Simulation summary

TaGeSi (space group I4mm), uniaxially strained by -2% along [110]; DFT-r2SCAN; atomic volume: 15.1 Å³ per atom
hcp Ni (space group P63/mmc), -1.6% biaxial strain in the (11-20) plane; DFT-PBEsol; net magnetic moment μ: 0.62 μB/atom; vs lab value: unstrained Ni (fcc, Fm-3m): saturation moment per atom 0.6 μB
germanium(II) sulfide (GeS) (space group R3m); DFT-PBEsol; atomic volume: 19.3 Å³ per atom; vs lab value: GeS (Pnma): volume 20.48 Å³/atom (diffraction)
AlTaO4 (space group C2/c); HSE03; calculated lowest direct band-gap energy E_dir: 4.758 eV
Sr2HfZrO6 (space group P4/mmm); DFT-PBEsol (remark: doubtful); hole effective mass (harmonic mean over directions): 1.218 m_e
Co3Ag3Ga2 (space group Pmmm); RPBE; net magnetic moment μ: 0.52 μB/atom
manganese monoselenide (MnSe) (space group P6_3/mmc), biaxial ε_∥ = +2.4%, (11-20) plane; DFT-PBEsol (remark: not the ground state); N(E) within ~0.2 eV of E_F: 0.729 states/eV per atom; average v_F: 3.826 10⁵ m/s; spin polarization near E_F: -3.45 %; highest spin magnetic moment among all atomic sites: 3.748 Bohr magnetons; total energy per atom referenced to zero strain: 3.878 meV atom⁻¹; average in-plane stress (σ_xx + σ_yy)/2 (tensile > 0): 1.856 GPa
w-boron nitride (space group P6_3mc); DFT-PBE (remark: without LO-TO splitting); maximum zone-center phonon frequency (no LO-TO splitting): 1110 cm^-1; vs lab value: BN (hexagonal, AA' stacking, P63/mmc): highest zone-centre phonon 1366 cm⁻¹ (Raman spectroscopy)